Calculated properties

Within r2SCAN meta-GGA, ZnCO3 [Pnma] (remark: without LO-TO splitting) is found to have a maximum zone-center phonon frequency (no LO-TO splitting) of 1534 cm-1. In the lab, ZnCO3 (R-3c) shows a highest zone-centre phonon of 1408 cm⁻¹ (powder, Raman).

Within r2SCAN+U, Na3Mn(CO3)(PO4) [P21/m] (remark: without LO-TO splitting) is found to have a maximum zone-center phonon frequency (no LO-TO splitting) of 1526 cm-1.

Within r2SCAN meta-GGA, CsCl-type YIr (remark: without LO-TO splitting) is found to have a maximum zone-center phonon frequency (no LO-TO splitting) of 148 cm-1.

B1 Se3 Tl1 [Cc] was studied in r2SCAN meta-GGA (remark: without LO-TO splitting), where its maximum zone-center phonon frequency (no LO-TO splitting) equals 660 cm-1.